DFT results

According to HSE06, Al4PAsSb2 in Cm (+3% uniaxial strain along [001], other dimensions held) has a theoretical electronic band gap of 1.49 eV.
At the PBEsol level, SnSi2 in I4/mmm, no. 139 shows a theoretical electronic band gap of 0.00 eV.
At the PBEsol level, V4Mo3Ru2 in P-3m1, no. 164 (at 4 GPa) shows a theoretical electronic band gap of 0.00 eV.
According to r2SCAN, Cu3AsS4 in I-42m (at 4.5 GPa) (remark: doubtful: the gap is so narrow that the bands may be crossed or inverted) has a theoretical electronic band gap of 0.14 eV. In experiments on Cu3AsS4 (I-42m) at ambient pressure, the band gap is 1.2 eV.